According to HSE06, MoSi2-type Cr2Al has a volume of 12.2 Å³/atom. According to r2SCAN, Sr3Cr2C8 in R-3m has an energy of formation of 0.50 eV/atom. At the PET-OMat-S (machine-learned potential) level, Y6P3As2Bi in C2/m shows a volume of 24.8 Å³/atom. According to SevenNet-l3i5 (machine-learned potential), ZrNb3Pt8 in Immm has a volume of 16.9 Å³/atom. According to GW (G₀W₀@PBEsol), SnPt2S3Se3 in P3m1 has a calculated band gap of 0.96 eV. At the MS-PBEl level, In3Ag2Co2Sb3 in P3m1 (-2.4% uniaxial strain along [1-100]) shows a density of states within about 0.2 eV of the Fermi level of 0.502 states/eV per atom. At the LDA level, UNiGa5 in P4/mmm (remark: not the ground state) shows a net moment of 0.07 μB/atom. At the PBEsol level, Fe2IrRh3Pt3 in Cm (+1% biaxial strain in the (010) plane) (remark: not the ground state) shows a longest distance from Rh to its first shell of neighbours of 2.755 Å and a strain normal to the (010) plane of -1.136 %. At the rev-vdW-DF2 level, ordered AgBSTe0.5Se0.5 in C2 shows a calculated band gap of 0.99 eV. At the HSE06+D3(BJ) level, LiH4PCO3 in P2_1/c (-2.4% uniaxial strain along [010]) shows a calculated band gap of 7.71 eV. At the r2SCAN level, BaGe3O4 in P-62c (+0.8% biaxial strain in the (10-10) plane) shows a lattice constant c of 5.749 Å, a density of 5.086 g/cm³, a mean distance to the nearest neighbour of 2.019 Å, a shortest distance from Ba to its first shell of neighbours of 2.749 Å, a longest distance from Ba to its first shell of neighbours of 2.875 Å and a strain normal to the (10-10) plane of -0.865 %. At the PBEsol level, NaScSe2 in P6_3/mmc (on the lattice of NaScS2) shows a mean distance to the nearest neighbour of 2.670 Å and a mean distance from the Se site to its 6 nearest neighbours of 2.716 Å. At the HSE06 level, ScSb2O4Cl in P4/mmm shows a calculated smallest direct gap of 2.459 eV and a hole mass (harmonic mean over directions) of 0.689 m_e. Experimentally, unstrained VPt3 (I4/mmm) has a = 3.861, c = 7.824 Å (diffraction). According to r2SCAN, TiAl3-type VPt3 (-1.5% biaxial strain in the (100) plane) has a lattice constant c of 7.793 Å, a density of 18.13 g/cm³, a mean distance to the nearest neighbour of 2.718 Å, a shortest distance from Pt to its first shell of neighbours of 2.712 Å, a longest distance from Pt to its first shell of neighbours of 2.778 Å and a strain normal to the (100) plane of 1.675 %. At the PBEsol level, HfZr2Cu in P4/mmm shows a volume of 19.3 Å³/atom. According to PET-OMAD-S (machine-learned potential), Li2CaAg2P2 in R-3m has a volume of 16.8 Å³/atom.